CoRu<sub>2</sub> (Cmcm, orthorhombic), constrained to the CoNi<sub>2</sub> lattice by DFT (r2SCAN) => calculated E<sub>g</sub> 0.00 eV
Ti<sub>3</sub>S<sub>3</sub>Se<sub>2</sub>Te (P3m1, trigonal), constrained to the Zr<sub>3</sub>S<sub>3</sub>Se<sub>2</sub>Te lattice by r2SCAN+rVV10 => calculated E<sub>g</sub> 0.00 eV
LiTaO3 (Pnma), at 6 GPa by DD-r2SCANH (remark: doubtful: the step to a band edge, which was taken from another method's bands, may not hold here) => calculated E<sub>g</sub> 5.18 eV; vs expt.: LiTaO3 (R3c) at ambient pressure: band gap 4.53 eV (powder, diffuse reflectance)
V<sub>2</sub>Bi<sub>5</sub>O<sub>12</sub> (C2/m, monoclinic), ferromagnetic (110) planes stacked antiferromagnetically by hybrid DFT (HSE06) => calculated E<sub>g</sub> 2.25 eV
YH<sub>3</sub> (Pmmn, orthorhombic) by hybrid DFT (HSE06) => calculated E<sub>g</sub> 1.62 eV; vs expt.: YH3 (hexagonal, P-3c1): band gap 2.6 eV
RbCdCl<sub>2</sub>Br (P4/mmm, tetragonal) by hybrid DFT (HSE06) => calculated E<sub>g</sub> 2.62 eV
ZrTi<sub>2</sub>Pt<sub>3</sub>Si<sub>3</sub> (P3m1, trigonal), -2% biaxial strain parallel to (0001) by HLE16 => calculated E<sub>g</sub> 0.70 eV
TaSiP (P4/nmm) by SCAN => calculated E<sub>g</sub> 0.00 eV
CsLi<sub>2</sub>I<sub>3</sub> (P-4m2, tetragonal) by MN12-SX => calculated E<sub>g</sub> 4.62 eV
Ta<sub>4</sub>ReTe<sub>10</sub> (Cm, monoclinic), +1% biaxial strain parallel to (001) by hybrid DFT (HSE06) => calculated E<sub>g</sub> 0.00 eV
β-AgGaO<sub>2</sub>, +1% biaxial strain in (100), no Poisson relaxation by hybrid DFT (HSE06) => calculated E<sub>g</sub> 1.82 eV; vs expt.: unstrained AgGaO2 (β, Pna21): band gap 2.1 eV
In3GaSe4 (R3m), +2% biaxial strain in the (0001) plane by GW (G0W0@r2SCAN) => calculated E<sub>g</sub> 0.96 eV
Ti<sub>3</sub>PO<sub>2</sub> (P-3m1, trigonal) by PBEsol+DMFT => calculated E<sub>g</sub> 0.00 eV
YF3 (Pmmn) by hybrid DFT (HSE06) => calculated E<sub>g</sub> 9.17 eV
LTO La<sub>2</sub>NiO<sub>4</sub> by hybrid DFT (HSE06) (remark: doubtful: the run may have ended in a false, metastable or unconverged electronic or spin state) => calculated E<sub>g</sub> 0.00 eV; vs expt.: optical gap 4.0 eV (for charge-transfer excitations, at an unstated temperature)
Sc<sub>3</sub>CoIn (P6<sub>3</sub>/mmc, hexagonal) by hybrid DFT (HSE06) => calculated E<sub>g</sub> 0.00 eV
GaAl4BP6 (Cm), +2% uniaxial strain along [010] by evGW0@r2SCAN => calculated E<sub>g</sub> 2.01 eV
Hf<sub>2</sub>CoCu<sub>3</sub>Al<sub>2</sub> (P3m1, trigonal) by HISS => calculated E<sub>g</sub> 0.00 eV
CSi<sub>4</sub> (I4<sub>1</sub>/amd, tetragonal) by TASK => calculated E<sub>g</sub> 0.00 eV; vs expt.: Si0.8C0.2 (alloy, amorphous): band gap 2.0 eV (film, plasma-deposited from SiH4 and C2H4)
In3Ga2As5 (I-4m2), on the lattice of In3Ga2Sb5 by DFT (PBEsol) => calculated E<sub>g</sub> 0.00 eV
Heusler ScPt<sub>2</sub>Al by HSE12s => calculated E<sub>g</sub> 0.00 eV
LaAg3Sb2 (P-3m1), +1.12% shear strain between [1-100] and [11-20] by SCAN0 => calculated E<sub>g</sub> 0.93 eV
Ba<sub>2</sub>Pt<sub>3</sub>CuSn<sub>4</sub> (P-4m2, tetragonal), +1.5% strain applied along the [001] axis by HISS+SOC => calculated E<sub>g</sub> 0.00 eV
HoSH (P-6m2, hexagonal) by BEEF-vdW => calculated E<sub>g</sub> 0.00 eV